Calculated properties

We ran rev-vdW-DF2 on substitutional lead on the titanium site in TiLi4O4 [Cmcm] (sublattice concentration 1/4) and found that its calculated largest spacing between adjacent energy levels near the Fermi level is 2.979 eV and its calculated energy gap between occupied and unoccupied states is 2.979 eV.
In the lab, undoped AlN (P63mc) shows a band gap of 6.1 eV. We ran PBE+D3 on substitutional carbon on the nitrogen site in wurtzite AlN [P63mc] (sublattice concentration 1/18) and found that its calculated largest spacing between adjacent energy levels near the Fermi level is 3.564 eV and its calculated energy gap between occupied and unoccupied states is 0.201 eV.
As measured, FeCrO3 (alloy, R-3c) has a band gap of 1.67 eV (diffuse reflectance at room temperature). We ran DFT (r2SCAN) on FeCrO3 [R-3] and found that its calculated largest spacing between adjacent energy levels near the Fermi level is 0.676 eV and its calculated energy gap between occupied and unoccupied states is 0.676 eV.
When undoped AlPO4 (phase not stated) is measured, the optical gap is 8.1 eV. We ran HSE06@PBE on substitutional tin on the aluminum site in AlPO4 [I-4] (sublattice concentration 1/5) (remark: doubtful) and found that its calculated largest spacing between adjacent energy levels near the Fermi level is 3.355 eV.
We ran PBE+D3(BJ) on substitutional tellurium on the arsenic site (next to 3 Al and 1 Ga) in Al2Ga2PAs3 [P3m1] (Te doping level: 16.7%) (remark: doubtful: the moment doesn't fit the electron count, so bands are partly filled on this k-mesh) and found that its calculated largest spacing between adjacent energy levels near the Fermi level is 0.293 eV and its calculated energy gap between occupied and unoccupied states is 0.000 eV.
In experiments on undoped La4Se3O4 (Amm2), the band gap is 1.9 eV (powder, diffuse reflectance). We ran DFT (r2SCAN) on the neutral lanthanum vacancy (site 2 of 3) in La4Se3O4 [Amm2] (supercell of 33 atoms) and found that its calculated largest spacing between adjacent energy levels near the Fermi level is 0.641 eV and its calculated energy gap between occupied and unoccupied states is 0.000 eV.
When In5PAs4 [Cm] is calculated with hybrid DFT (HSE06), the calculated largest spacing between adjacent energy levels near the Fermi level is 0.549 eV and the calculated energy gap between occupied and unoccupied states is 0.549 eV.
When undoped S (orthorhombic, Fddd) is measured, the band gap is 2.6 eV. When substitutional bismuth in S [P3121] (sublattice concentration 1/27) is calculated with r2SCANh (remark: doubtful), the calculated largest spacing between adjacent energy levels near the Fermi level is 1.821 eV.